First-principles data

compound & space group & case & theory & remark & result & observed \\
\hline
Ba2CrTaO6 & P63/mmc & temperature: 300 & Boltzmann equation in PBEsol & without scattering by spins & mean lattice thermal conductivity at 300 K by the Boltzmann equation in PBEsol 5.22 W/(m K); lattice thermal conductivity in its worst direction at 300 K by the Boltzmann equation in PBEsol 4.86 W/(m K); ratio of the best direction's lattice thermal conductivity to the worst's at 300 K by the Boltzmann equation in PBEsol 1.11 & - \\
1T-HfSe$_{2}$ & P$\bar{3}$m1 & - & r2SCAN+D4 & - & lattice thermal conductivity in r2SCAN with dispersion forces at 300 K in the best direction 11.5 W/(m K) & - \\
ClOV & Pmmn & - & r2SCAN+U+rVV10 & - & volume 16.4 Å³ per atom & volume = 16.44 Å³/atom (diffraction) \\
ordered Mg$_{0.8}$Cd$_{0.2}$S & I$\bar{4}$m2 & - & r²SCAN & - & static dielectric constant 6.7 & - \\
Mg30CdZnO32 & P4/mmm & - & r2SCANh & - & electronic permittivity 3.03; lowest optical vibration at Γ 142 cm⁻¹; highest vibration at Γ, with the longitudinal shift 724 cm⁻¹ & - \\
Mg$_{6}$MnO$_{8}$Zn & P4/mmm & - & Boltzmann equation in r2SCAN+U & - & mean width of the phonons, as a share of their frequency, at 300 K by the Boltzmann equation in r2SCAN+U 1.44 % & - \\
half-Heusler BiPtY & - & - & r2SCAN+rVV10 & - & density 11.01 g/cm³; energy above competing phases -160 meV/atom; cohesive energy 5.49 eV/atom; states at Fermi level 0.01 per eV per atom & - \\
Mg$_{2}$O$_{3}$Zn (103) surface & Immm & - & r²SCAN & - & surface energy 0.99 J/m² & - \\
Heusler AlPd$_{2}$Sc & - & - & r²SCAN & - & formation energy -0.96 eV per atom & - \\
Bi$_{6}$O$_{12}$W & R$\bar{3}$ & - & the Bethe-Salpeter equation (on r2SCAN's bands) & - & binding energy of the lowest singlet exciton by the Bethe-Salpeter equation 0.316 eV; separation of the lowest singlet from the first that isn't dark 0.000 meV; height of the first bright exciton above the lowest singlet 0.000 meV & - \\
MgZn4Se5 & I-4 & - & HSE06 & - & theoretical least direct gap 2.58 eV; density 4.75 g/cm³; energy above competing phases 8 meV/atom & - \\
MgMo$_{2}$O$_{4}$ & Fd$\bar{3}$m & temperature: 300, mass of: Mo, mass: 27.0 & Boltzmann equation in r2SCAN+U, with Mo's mass set to 27 & without scattering by spins & lattice thermal conductivity along b at 300 K by the Boltzmann equation in r2SCAN+U, with one element's mass changed 39.82 W/(m K); lattice thermal conductivity along c at 300 K by the Boltzmann equation in r2SCAN+U, with one element's mass changed 39.82 W/(m K) & - \\
Lu$_{2}$O$_{5}$Zr & Cmcm & temperature: 300, mass of: Lu, mass: 57.8 & Boltzmann equation in r2SCAN, with Lu's mass set to 57.8 & - & mean lattice thermal conductivity at 300 K by the Boltzmann equation in r2SCAN, with one element's mass changed 13.02 W/(m K); lattice thermal conductivity in its best direction at 300 K by the Boltzmann equation in r2SCAN, with one element's mass changed 15.30 W/(m K); lattice thermal conductivity in its worst direction at 300 K by the Boltzmann equation in r2SCAN, with one element's mass changed 10.07 W/(m K); ratio of the best direction's lattice thermal conductivity to the worst's at 300 K by the Boltzmann equation in r2SCAN, with one element's mass changed 1.52; mean lattice thermal conductivity with one isotope of each element at 300 K by the Boltzmann equation in r2SCAN, with one element's mass changed 13.08 W/(m K); mean width of the phonons, as a share of their frequency, at 300 K by the Boltzmann equation in r2SCAN, with one element's mass changed 1.65 % & - \\
Sc4Co7Ge6 & Im-3m & - & r2SCAN+rVV10 & - & shear modulus 105 GPa; Young's modulus 255 GPa & - \\
S$_{2}$Te$_{4}$Zr$_{3}$ & P3m1 & - & r²SCAN & - & shear modulus 15 GPa; Young's modulus 37 GPa & - \\
Ho$_{2}$O$_{2}$Sb & I4/mmm & - & r²SCAN & - & shear modulus 38 GPa; Young's modulus 100 GPa & - \\